Task: estimate the r2SCAN+rVV10 result for Ag$_{3}$Ge$_{5}$P$_{6}$ [I-43m, No. 217].
Answer: ΔE$_{f}$ -0.1 eV per atom

Q: What does r2SCAN+rVV10 give for the (201) surface of HoErB8 [Cmmm]?
A: The surface energy γ is 2.4 J m⁻².

Task: estimate the r2SCAN+rVV10 result for Cs$_{6}$KBi$_{3}$F$_{20}$ [Fmm2, No. 42].
Answer: ΔE$_{f}$ -2.7 eV per atom

Q: What does hybrid DFT (HSE06) give for MgHfN$_{2}$ [I4$_{1}$/amd, No. 141]?
A: The calculated band-gap energy is 1.8 eV.

Task: estimate the r2SCAN+rVV10 result for CeTh$_{3}$C$_{4}$ [P4/mmm, No. 123].
Answer: modulus of rigidity (G) 71 GPa and Young's modulus (Y) 183 GPa

Q: What does r2SCAN+rVV10 give for ScCdSbTe [P4/mmm, No. 123]?
A: The calculated band-gap energy is 0.0 eV.

Task: estimate the DFT (r2SCAN) result for the (001) surface of LaMo2Si2C [P4/mmm] (remark: on (001), with the saddle 0.17 eV below the gas).
Answer: r²SCAN barrier height E$_{b}$ for dissociative chemisorption of gaseous H$_{2}$ 0 eV

Q: What does DFT (r2SCAN) give for a He interstitial in Sc$_{6}$Hf$_{2}$WC$_{8}$ [Cm, No. 8] (remark: in a cell of 17 atoms)?
A: The binding energy of a single interstitial He atom is -0.55 eV and the volume occupied by a single inserted He atom is 2.0 Å3.

Task: estimate the G0W0 from HSE06 (with r2SCAN's spin-orbit coupling added) result for rutile GeO2 [P42/mnm] (start: HSE06).
Answer: lowest direct QP gap from one-shot GW on HSE06 with spin-orbit interaction included 4.83 eV and minimum direct gap minus fundamental gap (G0W0 on HSE06, with spin-orbit coupling) 0.00 eV

Q: What does r2SCAN+rVV10 give for Ca3Ge4S7 [R3]?
A: The ΔE$_{f}$ is -1.1 eV per atom.

Task: estimate the hybrid DFT (HSE06) result for K$_{3}$NaSn$_{2}$O$_{6}$ [C2/m, No. 12].
Answer: average volume per atom 14 Å3/atom

Task: estimate the r2SCAN+rVV10 result for CsAlTa$_{8}$SiTe$_{8}$ [P4, No. 75].
Answer: mean specific surface energy of the Wulff polyhedron 0.23 J m⁻², area fraction of the dominant facet family in the Wulff shape 67 %, Wulff shape flatness 1 and energy of formation of a 5 nm nanocrystal -0.526 eV per atom

Task: estimate the DFT (r2SCAN) result for BaNbSbO$_{6}$ [P312, No. 149].
Answer: compression modulus 92 GPa

Q: What does DFT (r2SCAN) give for gadolinium orthogallate [Pnma, No. 62]?
A: The compression modulus is 196 GPa.

Q: What does DFT (r2SCAN) give for the Co$_{12}$PdCu$_{2}$(001) surface [C2/m, No. 12] (slab: large)?
A: The ΔE_H* (r2SCAN) is -0.24 eV, the ΔE_S* (r2SCAN) is -1.08 eV and the r2SCAN-calculated ΔΔE_ads(H − S) is 0.85 eV.

Experiment gives Te0.2Se0.8 (alloy, P3121) a band gap of 1.53 eV (film, transmittance and reflectance).
Task: estimate the hybrid DFT (HSE06) result for TeSe4 [Cc].
Answer: calculated E$_{g}$^dir 1.31 eV

Task: estimate the DFT (r2SCAN) result for the ScRh$_{2}$Ga(100) surface [Fm-3m, No. 225].
Answer: workfunction 3.7 eV

Task: estimate the r2SCAN+rVV10 result for BaSrTe2 [P4/mmm].
Answer: compression modulus 34 GPa

Task: estimate the DD-RSH-CAM with spin-orbit coupling result for AgCuGaBS$_{4}$ [I-4, No. 82].
Answer: calculated smallest vertical gap relative to the band gap E$_{g}$, both from DD-RSH-CAM 0.12 eV

Q: What does DFT (r2SCAN) give for the HfZr$_{2}$C$_{3}$(130) surface [Immm, No. 71]?
A: The workfunction is 4.1 eV.

Task: estimate the DFT (r2SCAN) result for the TiNbWPb(001) surface [I4/mmm, No. 139] (slab: large).
Answer: ΔE_H* (r2SCAN) 0.74 eV

Q: What does DFT (r2SCAN) give for Co$_{3}$PdPt$_{2}$ [P6$_{3}$/mcm, No. 193]?
A: The largest atomic magnetic moment is 2.16 μ_B, the magnetization is 1.02 T, the magnitude of the spin polarisation P at the Fermi energy is 69 % and the energetic preference for ferromagnetism over the lowest-lying alternative ordering is 72 meV per magnetic atom.

Task: estimate the hybrid DFT (HSE06) result for BaSrLaAlS$_{5}$ [Ima2, No. 46].
Answer: calculated E$_{g}$^dir 3.07 eV, ρ 4.15 g/cc and signed distance to the hull of all other phases (positive above) 2 meV per atom

Task: estimate the DFT (r2SCAN) result for ZnAl$_{2}$SiN$_{4}$ [Cmc2$_{1}$, No. 36].
Answer: ΔE$_{f}$ -1.3 eV per atom

Q: What does DD-RSH-CAM give for InBH4 [F-43m]?
A: The calculated fundamental gap at the DD-RSH-CAM level is 4.53 eV.

Q: What does hybrid DFT (HSE06) give for chalcopyrite ZnSiSb$_{2}$?
A: The calculated E$_{g}$^dir is 1.30 eV and the calculated SOC-corrected band gap is 0.95 eV.

Task: estimate the hybrid DFT (HSE06) result for thallium magnesium trifluoride [Fd-3m, No. 227].
Answer: calculated E$_{g}$^dir 1.86 eV

Task: estimate the DFT (r2SCAN) result for the RaNi$_{2}$P$_{4}$(211) surface [Immm, No. 71] (no spin).
Answer: surface energy γ 0.6 J m⁻²

Task: estimate the RPBE result for the AuAl(011) surface [Pnma, No. 62] (slab: large).
Answer: O adsorption energy (RPBE) -0.81 eV

Q: What does DFT (r2SCAN) give for Mg3Sb2O8 [I-42d]?
A: The average volume per atom is 12 Å3/atom.

Task: estimate the r2SCAN+U result for KCu$_{3}$Ni$_{3}$Sc(P$_{2}$O$_{7}$)$_{4}$ [P1, No. 1].
Answer: magnetic moment 0.0 μ_B/atom

Task: estimate the DFT (r2SCAN) result for the TaGaSn(001) surface [P4/nmm, No. 129].
Answer: surface energy γ 0.6 J m⁻²